Calculated properties

Zr2NbCr3N6 (P3m1) by PET-OMat-S (machine-learned potential) -> single-crystal elastic constant C44 129.5 GPa, ν (Hill average) 0.265, longitudinal wave velocity of the polycrystalline aggregate 7.235 km/s, transverse elastic wave velocity in the polycrystal 4.090 km/s, elastic-constant Debye temperature TD 623.4 K
Bi2Fr9Sb (Immm) by HISS+SOC -> calculated bandgap 0.00 eV
Ag3CuHf4Ge8 (I-42m) by BEEF-vdW -> electronic DOS in a window of about ±0.4 eV centered on the Fermi energy 0.379 states/eV per atom
Bi2AcLi2Na (P-3m1) by PET-OMat-S (machine-learned potential) (remark: without LO-TO splitting) -> top zone-centre optical mode 304 1/cm
Bi3Ca3As2PS3 (Cm) by r2SCAN+D3(BJ) -> CBM effective mass 0.48 m_e
CoNi3 (P6_3/mmc), (0001)-plane biaxial strain: +1.2% by HISS (remark: doubtful: the run may have ended in a false, metastable or unconverged electronic or spin state) -> net magnetization 1.20 μB/atom [experiment: unstrained CoNi3 (alloy, Fm-3m): saturation moment per atom = 0.9625 μB (magnetic induction)]
GaAgMgSe3 (Cm) by HSE06 -> CBM effective mass 0.16 m_e
CdTa2 (I4/mmm) by HSE06 -> electronic DOS in a window of about ±0.2 eV centered on the Fermi energy 0.776 states/eV per atom, Fermi velocity averaged over the Fermi surface 4.299 10⁵ m/s